First-principles data

We ran LC-ωPBE on monoclinic Ba2V2Te2O11 (P2_1/m) (geometry: r2SCAN) and found that its calculated smallest direct band-gap energy E_g,dir is 9.92 eV. We ran G0W0@r2SCAN, plus r2SCAN's shift by spin-orbit coupling on 1T-zirconium diselenide (P-3m1) (r2SCAN+rVV10 optimized structure) and found that its calculated bandgap is 1.08 eV. Measurements on it find a band gap of 1.18 eV. When 2-MnP4 (P-1) is calculated with revPBE, the atomic volume is 14.8 Å3/atom. In experiments on it, the volume is 14.61 Å³/atom (diffraction). When cubic potassium niobate is calculated with vdW-DF2, the elastic stiffness c33 is 352 GPa, the elastic stiffness c44 is 90.6 GPa and the elastic stiffness c66 is 90.6 GPa. In the lab, KNbO3 (Pm-3m) shows a C44 of 90 GPa (cubic perovskite). When ordered scheelite-type bismuth iron molybdate is calculated with B3LYP, the atomic volume is 14.5 Å3/atom. We ran BEEF-vdW on Fe2P (P-62m) and found that its elastic stiffness c33 is 305 GPa, its elastic stiffness c44 is 108 GPa and its elastic stiffness c66 is 101 GPa. We ran r2SCAN+rVV10 on cubic silicon pyrophosphate (Pa-3) and found that its atomic volume is 11.1 Å3/atom. Measurements on SiP2O7 (P21/c) find a volume of 10.88 Å³/atom (diffraction). We ran GGA-PBE on anglesite (lead(II) sulfate) and found that its ion-clamped dielectric constant is 3.63. When Y3Sc2Al3O12 (Ia-3d) is calculated with revTPSS, the a-axis length is 12.360 Å. When Y3Sc2Al3O12 (Ia-3d) is measured, a = 12.324 Å. We ran BLYP on orthorhombic KAg11V4O16 (Pbca) (remark: it relaxed far from the starting structure) and found that its formation energy is -1.35 eV/atom. We ran optB88-vdW on orthorhombic SrSn2Se4 (Fdd2) and found that its a-axis length is 21.338 Å, its lattice constant b is 21.528 Å and its c lattice constant is 14.758 Å. In experiments on SrSn2Se4 (Fdd2), a = 21.892, b = 21.893, c = 13.547 Å (293 K, diffraction, on the paper's own axes). We ran rev-vdW-DF2 on monoclinic SbTeI (antimony telluroiodide) (C2/m) and found that its atomic volume is 35.5 Å3/atom. When it is measured, the volume is 34.63 Å³/atom (diffraction). We ran r2SCAN0 on Tl2Hg3Se4 (C2/c) and found that its calculated bandgap is 2.84 eV. In the lab, Tl2Hg3Se4 (C2/c) shows an optical gap of 1.57 eV (at an unstated temperature). When tetragonal NdTe2 (neodymium ditelluride) (P4/nmm) is calculated with GGA-PBEsol, the a-axis length is 4.440 Å and the c lattice constant is 9.016 Å. Experimentally, it has a = 4.377, c = 9.06 Å (Cu2Sb type). We ran vdW-DF2 on ilmenite NiTiO3 (R-3) and found that its a-axis length is 5.149 Å and its c lattice constant is 14.140 Å. Experimentally, NiTiO3 (R-3) has a = 5.039, c = 13.811 Å (ilmenite type). We ran PBE0 on cubic cesium sodium iron chloride and found that its calculated smallest direct band-gap energy E_g,dir is 3.91 eV. Experimentally, it has an optical gap of 2.48 eV (at 90 K, by optical absorption, on a single crystal).